Computed values

We ran PET-MAD-S 1.6 (machine-learned potential) on La12Zn3Al [P4/mmm] and found that its mean atomic volume is 30 Å3/atom.
We ran r²SCAN on TaCu2Al5 [No. 139] (pressurized to 6 GPa) and found that its mean atomic volume is 14 Å3/atom.
When Ag2CdSnS2Se2 [Fmm2] is calculated with PET-MAD-S 1.6 (machine-learned potential), the mean atomic volume is 26 Å3/atom.
When Hg2SeS [P-4m2] is calculated with PBEsol, the mean atomic volume is 27 Å3/atom.
When MnGa2SbO8 [No. 65] (pressurized to 15 GPa) is calculated with PET-OMat-S (machine-learned potential), the mean atomic volume is 10 Å3/atom.
When spinel cobalt ferrite (pressurized to 3 GPa) is calculated with PBEsol (remark: doubtful), the mean atomic volume is 9 Å3/atom.
We ran TM on TiCoGe [No. 194] and found that its mean atomic volume is 13 Å3/atom.
We ran r²SCAN on Ca2Ir2Pb [No. 71] and found that its mean atomic volume is 23 Å3/atom.
When Ca3ScAu4 [P4/mmm] (-1.5% biaxial strain in the (001) plane) is calculated with PBEsol, the mean atomic volume is 21 Å3/atom.
We ran rev-vdW-DF2 on tin(II) oxide [No. 62] and found that its mean atomic volume is 19 Å3/atom. Experimentally, SnO (P4/nmm) has a volume of 18.13 Å³/atom (296 K, diffraction).
We ran AM05 on Na5PO4Te [No. 129] and found that its mean atomic volume is 19 Å3/atom.
When Au2Co2TeO6 [No. 12] (+3% equibiaxial strain in (010)) is calculated with PBEsol, the mean atomic volume is 14 Å3/atom.